## B1 ZrN
PET-OMat-S (machine-learned potential) results
volume: 12 A^3/atom
lab value: volume = 11.99 Å³/atom (diffraction)

## CoHgPt₂O₄ (P2/m, monoclinic)
MACE-MPA-0 (machine-learned potential) results
G_VRH: 42.76 GPa
Hill-averaged Young's modulus: 115.1 GPa

## ZnCdI₄, 2D sheet
HSE06 hybrid DFT results
computed band gap: 3.2 eV

## GeZr3O8 (P-4m2)
DFT (PBE) results
electron effective mass: 0.35 m0

## Ni₆RuIrSi₈ (Pm, monoclinic)
MACE-MPA-0 (machine-learned potential) results
remark: without LO-TO splitting
maximum zone-center phonon frequency (no LO-TO splitting): 398 cm^-1

## CoSc₃Ge₃ (Pnma, orthorhombic)
DFT (PBE) results
unit cell dimension a: 11.89 Å
length of lattice vector b: 4.046 Å
c lattice constant: 10.27 Å

## rock-salt SnSb, (001) plane strained biaxially by +1.6%
DFT (PBEsol) results
lowest Γ-point phonon frequency excluding acoustic modes (imaginary reported as negative): 60.31 cm^-1

## Ga2Al3As3Sb2 (R3m)
SCAN results
remark: doubtful: it includes the strain energy of another functional's geometry
formation energy from the elements: -0.4 eV per atom

## InPt₄Pr (F-43m, cubic), (001) plane strained biaxially by +1%
MACE-MPA-0 (machine-learned potential) results
E_strain: 1.922 meV per atom
mean in-plane stress (negative in compression): 1.562 GPa

## CdSnO₂ (P4mm, tetragonal), at p = 1.5 GPa
PBE+D3(BJ) results
volumetric change: -4.541 %

## LiZn (I41/amd)
DFT (PBE) results
DOS near E_F (about ±0.4 eV): 0.305 states/eV per atom

## Al₂GaP₃ (P3m1, trigonal), using the GaAl₂As₃ cell parameters
DFT (PBEsol) results
remark: without LO-TO splitting
maximum zone-center phonon frequency (no LO-TO splitting): 387 cm^-1

## AlZr₂ (I4/mcm, tetragonal), (001) plane strained biaxially by -0.8%
EAM (force field) results
volume: 21 A^3/atom

## SnGeC₁₄ (P-4m2, tetragonal), (001) biaxial strain, ε_∥ = +1%, ε_⊥ = 0
GFN1-xTB (tight binding) results
computed band gap: 3.6 eV

## ScAlN2 (R-3m)
MACE-MPA-0 (machine-learned potential) results
total energy with respect to the P4/mmm-ordered phase: -122.6 meV per atom

## CoMnSb₂As₂ (Pm, monoclinic), applied [010]–[001] shear of +5.4%
MACE-MPA-0 (machine-learned potential) results
E_strain: 8.253 meV per atom
shearing stress (τ): 2.647 GPa